First-principles data

Li3Al2 (R-3m); GGA-PBE; modulus of rigidity (G): 34 GPa; Young's modulus: 80 GPa
Bi4Th3O11I2 (Cm); HSE; calculated band gap: 2.23 eV
Mg7Ag (Im-3m); r²SCAN; net magnetization: 0.00 μ_B/atom
Ca2NiFeO6 (P2_1/c); r²SCAN; maximum local magnetic moment: 2.77 μB; μ0M: 0.46 T; abs((N_↑ − N_↓)/(N_↑ + N_↓)) at EF: 100 %; energetic preference for ferromagnetism over the lowest-lying alternative ordering: 18 meV per magnetic atom
LiFeCrF6 (P4_2nm); r²SCAN+U (remark: the magnetic order is undecided); net magnetization: 0.11 μ_B/atom
MoKrI3 (P6_3/mmc); r²SCAN+rVV10; heat of formation: -0.32 eV atom⁻¹
Cs3Ru4P4 (P4mm), no spin; r²SCAN+rVV10; heat of formation: -0.62 eV atom⁻¹
Ba2CrMn3P4 (P4_2/mcm); r²SCAN+rVV10; heat of formation: -0.99 eV atom⁻¹
K2PbS3 (Cmc21); r²SCAN+rVV10; volume: 30.0 Å³/atom
Fe2P-type MnFeP; r²SCAN; maximum local magnetic moment: 3.14 μB; μ0M: 1.53 T; abs((N_↑ − N_↓)/(N_↑ + N_↓)) at EF: 18 %; energetic preference for ferromagnetism over the lowest-lying alternative ordering: 88 meV per magnetic atom; vs experimental value: MnFeP (Pnma): ordered moment 2.6 μB (for Mn)
MgHg2Cl6 (C2/m); r²SCAN; volume: 25.3 Å³/atom
LiLaFeTe3 (Cmcm); r²SCAN; maximum local magnetic moment: 3.42 μB; μ0M: 0.00 T; energetic preference for ferromagnetism over the lowest-lying alternative ordering: -48 meV per magnetic atom
NaFe(SeO4)2 (C2/m); HSE; HSE06 band gap reduction on ferromagnetic spin alignment: 0.36 eV; FM-state bandgap (HSE06): 3.27 eV
AcCdInO4 (Pnma); r²SCAN; calculated band gap: 1.93 eV
Pd5PtCu2 (P4/nmm); r²SCAN; D_calc: 12.51 g/cm3; cohesive energy Ec: 4.32 eV atom⁻¹; density of states at the Fermi energy: 1.072 per eV per atom
BaSrWO5 (P21/m); r²SCAN; calculated band gap: 3.19 eV
elpasolite K2NaFeF6; r²SCAN+U; net magnetization: 0.00 μ_B/atom
CsCrBr4 (C2/c); GGA-PBE; volume: 46.1 Å³/atom
Cs4PdBr2 (Cmmm); r²SCAN+rVV10; net magnetization: 0.00 μ_B/atom
KSi3AsS5 (P1); r²SCAN; volume: 23.4 Å³/atom
Pt4Sn6Sb3Te3 (R3), wavelength: 633, thickness: 10; r²SCAN, from the optical spectrum; free-carrier plasma energy: 1.79 eV
Na3Ni2(SO4)2F3 (Fmm2); r²SCAN; maximum local magnetic moment: 1.67 μB; μ0M: 0.00 T; energetic preference for ferromagnetism over the lowest-lying alternative ordering: -34 meV per magnetic atom
Ac3SnSe3 (C2); HSE; calculated band gap: 0.50 eV
Zr3Pt4Ge4 (Immm); r²SCAN; calculated band gap: 0.00 eV